Calculated properties

At the BLYP level, layered perovskite Sr2Nb2O7 [Cmc21, no. 36] shows a calculated band gap of 2.8 eV. Measurements on it find a band gap of 3.9 eV (layered perovskite).

According to r2SCAN with independent particles and HSE06's gap, cubic ZnS (on the r2SCAN structure) has an electronic permittivity of 5.22. When ZnS (F-43m) is measured, the electronic permittivity is 5.13.

At the revTPSS level, FeSO4 [Pnma] shows a lattice constant a of 8.745 Å, a lattice constant b of 6.818 Å and a lattice constant c of 4.828 Å. In the lab, it shows a = 8.704, b = 6.801, c = 4.787 Å (293 K, diffraction, on the paper's own axes).

According to r2SCAN0, cubic CsSnCl3 [Pm-3m, no. 221] has a calculated band gap of 1.9 eV. Experiment gives it a band gap of 2.83 eV (cubic perovskite, powder, 300 K, UV-visible diffuse reflectance).

According to LAK, rhombohedral SbI3 has a volume of 47 Å³ per atom. When it is measured, the volume is 42.20 Å³/atom (diffraction).

According to AM05, Ni3S4 [Fd-3m] has a volume of 14 Å³ per atom. Experiment gives it a volume of 15.10 Å³/atom (diffraction).

According to r2SCAN0, KV2O4(IO3)3 [Ima2, no. 46] has a calculated band gap of 3.9 eV.

According to vdW-DF2, Heusler Co2TiSn has a magnetic moment of 0.5 μB per atom. Measurements on it find a saturation moment per atom of 0.49 μB.